Ni₆GaSi [P4/mmm, tetragonal] by r2SCAN -> largest atomic magnetic moment 0.27 Bohr magnetons, spontaneous magnetization 0.17 T, abs((N_↑ − N_↓)/(N_↑ + N_↓)) at EF 74 %, min(E_non-FM) − EFM 13 meV per magnetic atom
6H-SrMnO₃ by HSE06 -> computed smallest valence-to-conduction band separation at the same k-point 3.10 eV, ρ 5.62 g/cm3, formation energy ΔEcp relative to the most competing phases 11 meV atom⁻¹; vs measured: SrMnO3 (4H hexagonal perovskite, P63/mmc): band gap = 2.5 eV (film, UV-Vis transmission)
TlAgCd₂As₂Se₆ [I4̄2m, tetragonal], Ge substituting for As (GeAs) by r2SCAN+rVV10, against HSE06's band edges -> acceptor energy level EA measured from the top of the valence band 0.55 eV, deepest defect transition level, from the nearer of the VBM and CBM 0.55 eV
(021)-oriented Cs₂C₂O₄ surface [P2₁/c, monoclinic] by r2SCAN+rVV10 -> γ_surf 0.32 J m⁻²
GaNbSi₂₂O₄₈ [C2, monoclinic] by G0W0@r2SCAN, before the exciton -> computed G0W0 band gap without excitonic effects 7.03 eV
(010)-oriented Sr₅NiCu₄ surface [Cmcm, orthorhombic], NM calculation by r2SCAN -> workfunction 2.30 eV
SnO₂ [P2₁/c, monoclinic] by r2SCAN+rVV10 -> atomic volume 11.8 Å³ per atom; vs measured: SnO2 (P42/mnm): volume = 11.97 Å³/atom (diffraction)
WO₂Cl₂ [Cc, monoclinic] by r2SCAN+D4 -> bulk modulus B 30 GPa
Ti₇WN₈ [P4̄3m, cubic], neutral N monovacancy (VN), N-rich chemical potentials by r2SCAN -> formation energy E_f 0.63 eV
(101̄2)-oriented Ca₂NiCuAs₂ surface [P6̄m2, hexagonal] by r2SCAN (remark: on the NiAs side of (10−12), C next to Ca and Ni, H to Ni) -> r²SCAN barrier height Eb for dissociative chemisorption of gaseous CH₄ 0.42 eV, kinetic barrier to dissociation of surface-bound CH₄ with the r2SCAN meta-GGA 0.60 eV, CH₄ dissociation TS energy (r2SCAN) 0.42 eV
Bi₃SBr₇ [P3m1, trigonal] by the RPA on parting layers (on PBEsol's orbitals, with r2SCAN+D4's spacing and relaxation) -> E_exf (RPA) 10.1 meV/Å²
CaSn₂Sb₂ [R3̄m, rhombohedral] by r2SCAN+rVV10 -> magnetization M 0.00 μ_B/atom
MgGa₂GeN₄ [Pmn2₁, orthorhombic] by r2SCAN -> atomic volume 11.5 Å³ per atom
Li₂Ni₂Ga₃ [C2/m, monoclinic] by r2SCAN -> computed Eg 0.00 eV
(112)-oriented CoNi₂Ir₅ surface [P4̄m2, tetragonal], slab: large by learned potential, on a structure that it relaxed and DFT didn't -> machine-learning force field (MLFF) adsorption energy ΔE_ads of N at a geometry relaxed only with the MLFF -0.26 eV, machine-learning force field (MLFF) adsorption energy ΔE_ads of O at a geometry relaxed only with the MLFF 0.37 eV, nitrogen adsorption energy minus oxygen adsorption energy from a machine-learning force field (MLFF), on an MLFF-optimised structure not optimised by DFT -0.63 eV
GaTiAsO₆ [P321, trigonal] by HSE06 -> computed smallest valence-to-conduction band separation at the same k-point 4.28 eV, computed band gap including spin-orbit coupling 4.25 eV, ρ 5.48 g/cm3, formation energy ΔEcp relative to the most competing phases 59 meV atom⁻¹